[GGA-PBEsol] L11 PtCu (No. 166), at 9 gigapascals: atomic volume = 13 Å^3/atom
[PBE+D3(BJ)] TiSn3S4Se4 (No. 156): atomic volume = 23 Å^3/atom
[r²SCAN] Li2BiNbO6 (P4/m): atomic volume = 12 Å^3/atom
[r²SCAN] In2GaAlP4 (No. 115), -0.5% isotropic strain within the (001) plane: atomic volume = 23 Å^3/atom
[GGA-PBE] cubic perovskite SnTiO3: atomic volume = 12 Å^3/atom
[r²SCAN] NaPbSi (P63/mmc): atomic volume = 23 Å^3/atom
[GGA-PBEsol] Hg5S2Se2Te (No. 44): atomic volume = 29 Å^3/atom
[revPBE] rock-salt ZnTe (Fm-3m): atomic volume = 25 Å^3/atom [measured: ZnTe (F-43m): volume 28.22 Å³/atom (diffraction)]
[MS2] GaAlAsBi (No. 24): atomic volume = 27 Å^3/atom
[GGA-PBE] HfZrTi2N4 (No. 160), +3% isotropic strain within the (0001) plane: atomic volume = 11 Å^3/atom
[revTPSS] WMo (No. 65), -4.5% isotropic strain within the (001) plane: atomic volume = 15 Å^3/atom
[GGA-PBEsol] cubic ZrO2 (Fm-3m), at 16 GPa: atomic volume = 10 Å^3/atom [measured: ZrO2 (Fm-3m) at ambient pressure: volume 11.34 Å³/atom (diffraction)]
[GGA-PBE] CoNiSi2 (P21), +1% uniaxial strain along [001]: atomic volume = 11 Å^3/atom
[MACE-MPA-0 (machine-learned potential)] ScAl3N4 (No. 215): atomic volume = 12 Å^3/atom
[r²SCAN] PbNb2O6 (No. 146), -1% isotropic strain within the (0001) plane (remark: doubtful): atomic volume = 14 Å^3/atom [measured: unstrained PbNb2O6 (R3m): volume 13.62 Å³/atom (diffraction)]
[rigid-ion Morse (force field)] Ba3Ti2SnO9 (No. 123), at 4 gigapascals: atomic volume = 13 Å^3/atom